Calculated properties

Ba3Al2Ge3 (space group Cmcm)
functional: r2SCAN+rVV10
shear modulus: 24 GPa
Young's modulus: 59 GPa

Y4CuS3 (space group Cmmm)
functional: HSE
density: 4.98 g/cm³
energy above competing phases: 39 meV/atom

Hf2ZrO (space group Cmmm)
functional: phonons alone in r2SCAN, at 300 K
mean free path of electrons at 300 K: 7.3 nm

NaMn3S6 (space group P-3m1)
functional: r²SCAN
largest atomic moment: 3.42 μB
magnetisation: 0.62 T
size of the spin polarisation at Fermi level: 100 %
lead of parallel spins over the best other order: 6 meV per magnetic atom

(110)-oriented In7GaP8 surface (space group F-43m)
functional: r2SCAN+rVV10
surface energy: 0.85 J/m²

Ti4Cd3 (space group I4/mmm)
functional: GGA-PBEsol
energy of formation: -0.04 eV per atom

pyrochlore Y2Ti2O7 (space group Fd-3m)
functional: HSE
volume: 11.6 Å³ per atom
measured: volume = 11.70 Å³/atom (293 K, diffraction)

Ba2LaO3 (space group Immm), (105) surface
functional: r²SCAN
work function: 2.43 eV

Cu4TiTe4 (space group P-43m), temperature: 300
functional: Boltzmann equation in r2SCAN
mean lattice thermal conductivity in r2SCAN at 300 K: 5.03 W/(m K)
lattice thermal conductivity in its worst direction at 300 K by the Boltzmann equation in r2SCAN: 5.03 W/(m K)
ratio of the best direction's lattice thermal conductivity to the worst's at 300 K by the Boltzmann equation in r2SCAN: 1.00
mean width of the phonons, as a share of their frequency, at 300 K by the Boltzmann equation in r2SCAN: 1.70 %
share of the lattice thermal conductivity that is tunnelling between modes at 300 K by the Boltzmann equation in r2SCAN: 1.93 %

Cu2VO3(AsO4) (space group Cc), temperature: 300
functional: self-consistent phonons (a learned potential corrected by r2SCAN+U, on DFT's structure as the potential relaxed it when warm)
lowest static frequency in the superlattice at 300 K by SCPH in a potential corrected to r2SCAN+U: 35 cm⁻¹
static frequency of the softest mode that doubles the cell at 300 K by SCPH in a potential corrected to r2SCAN+U: 35 cm⁻¹
static frequency of the lowest optical mode at Γ at 300 K by SCPH in a potential corrected to r2SCAN+U: 44 cm⁻¹
static frequency of the lowest optical mode at Γ, if it's polar, at 300 K by SCPH in a potential corrected to r2SCAN+U: 44 cm⁻¹
anharmonicity σ, with zero-point motion, at 300 K by SCPH in a potential corrected to r2SCAN+U: 0.44
vibrational free energy at 300 K by SCPH in a potential corrected to r2SCAN+U: 42.3 meV per atom

defect chalcopyrite CdGa2Te4 (space group I-4)
functional: G0W0 with spin-orbit coupling
calculated band gap: 1.91 eV

chalcopyrite MgSiAs2 (space group I-42d)
functional: HSE
calculated band gap: 1.76 eV
measured: band gap = 1.83 eV

Cu2GeTeSe2 (space group Cmc21)
functional: HSEsol
calculated least direct gap: 1.01 eV
density: 5.93 g/cm³
energy above competing phases: 10 meV/atom

UNi4Cu (space group F-43m)
functional: Meep, on r2SCAN
wire-grid extinction ratio at 248 nm: 28.7 dB
wire-grid transmittance at 248 nm: 48 %

CaLaMgTaO6 (space group P21)
functional: r²SCAN
energy of formation: -3.41 eV per atom

zinc sulphide (space group P6222), temperature: 600, bands: hse06, doping: 20
functional: Boltzmann transport at a constant relaxation time (r2SCAN's bands fitted to HSE06's, with spin-orbit coupling)
Seebeck coefficient with 10²⁰ holes per cm³ at 600 K from the bands alone: 227 μV/K
conductivity mass with 10²⁰ holes per cm³ at 600 K: 0.54 mₑ
complexity factor with 10²⁰ holes per cm³ at 600 K: 3.7
peak power factor with holes at 600 K for 10 fs: 35.8 μW/(cm K²)
peak power factor with holes at 600 K for 10 fs along the best axis: 76.3 μW/(cm K²)
ratio of the best axis's peak power factor with holes at 600 K to the worst axis's at that doping: 4.7

Ti5CuGa3 (space group P63/mcm)
functional: GGA-PBEsol
net moment: 0.00 μB per atom

CuIn2PSe2 (space group I-4m2)
functional: r2SCAN with independent particles and HSE06's gap, where absorption reaches 1 per μm
photon energy at which absorption reaches 1 per μm: 0.99 eV

NiGeSb (space group Pbca)
functional: r2SCAN+rVV10
width of the hyperbolic range of photon energy: 0.00 eV
chroma C*: 1
lightness L*: 83
redness a*: -1
yellowness b*: -1
least plasma energy over polarisations: 1.61 eV

(11-2)-oriented MgGaF5 surface (space group C2/c)
functional: r²SCAN
ionization potential: 9.27 eV

M-type lutetium tantalate
functional: HSE
energy of formation: -3.35 eV per atom

MoPt3 (space group Pmmn)
functional: G0W0 from r2SCAN
lifetime of electrons at 2 eV by G0W0: 3.6 fs
inelastic mean free path of electrons at 2 eV by G0W0: 2.3 nm
inelastic mean free path of electrons at 5 eV by G0W0: 1.7 nm
lifetime of holes at 2 eV by G0W0: 6.4 fs
inelastic mean free path of holes at 2 eV by G0W0: 1.8 nm

Ti5Rh6Cu (space group Immm)
functional: r²SCAN
density: 8.85 g/cm³
energy above competing phases: 15 meV/atom
cohesive energy: 5.75 eV/atom
states at Fermi level: 0.72 per eV per atom

BeCdGe2As4 (space group I-4), (110) surface
functional: r²SCAN
surface energy: 0.68 J/m²

Cs2HgGeTe4 (space group I-42m)
functional: r2SCAN+rVV10
volume: 37.8 Å³ per atom

Mg2SnSiN4 (space group I-42m)
functional: G0W0 from r2SCAN, with spin-orbit coupling where it matters, averaged at 300 K, over all directions
mean hole mass by G0W0: 1.558 mₑ

petzite Ag3AuTe2
functional: HSE
calculated band gap: 0.61 eV
measured: band gap = 0.58 eV (cubic petzite, powder, 300 K, UV-Vis-NIR diffuse reflectance)

CsCl-type ruthenium monosilicide (space group Pm-3m)
functional: r²SCAN
bulk modulus: 281 GPa

Tb3Cu4Sn2Ge2 (space group Immm)
functional: r²SCAN
remark: 4f moments left out
net moment: 0.00 μB per atom

ZnMnTi2O6 (space group R3)
functional: derived from displacements and Berry phases for the dielectric response (r2SCAN+U)
mean frequency of the polar vibrations: 225 cm⁻¹

Ruddlesden-Popper barium orthostannate, gap: HSE06, wavelength: 470, thickness: 500
functional: r2SCAN with independent particles and HSE06's gap
spread of the onset of absorption between polarisations: 0.01 eV
absorption coefficient at 470 nm: 0.00 per μm
limiting solar efficiency of a film 500 nm thick: 0.0 %
electronic permittivity by independent particles: 3.77
Abbe number: 38.9

Zn4TeSe3 (space group R3m)
functional: DD-r2SCANH with spin-orbit coupling
excess of the least direct gap over the band gap by DD-r2SCANH: 0.00 eV